| Compound | Symmetry | Theory | Remark | Computed band gap [eV] | measured |
|---|---|---|---|---|---|
| Co21Sn2B6 | Fm-3m | DFT (r2SCAN) | - | 0.0 | - |
| AgCd2GaO4 | I-42m | hybrid DFT (HSE06) | - | 1.1 | - |
| O7Sr3Zr2 | #139 | r2SCANh | - | 4.6 | - |
| orthorhombic SiAs2 | Pbam | DD-RSH-CAM with spin-orbit coupling | - | 1.5 | - |
| CuGa3P2Se2 | #115 | r2SCAN+rVV10 | - | 0.9 | - |
| B2 TiZn | #221 | DFT (r2SCAN) | - | 0.0 | - |
| Nd3BiO6 | R-3 | hybrid DFT (HSE06) | 4f levels left out | 3.8 | - |
| Ni6SbTe2 | I4mm | r2SCAN+rVV10 | - | 0.0 | - |
| MoO7TeZn2 | #4 | hybrid DFT (HSE06) | - | 4.9 | - |
| Ag2AlInS2Se2 | #5 | hybrid DFT (HSE06) | - | 1.9 | - |
| Sb2TeBr | R-3m | HSEsol | - | 0.2 | - |
| monoclinic Cu2GeS3 | #9 | hybrid DFT (HSE06) | - | 1.2 | band gap = 1.59 eV (exciton photoluminescence) |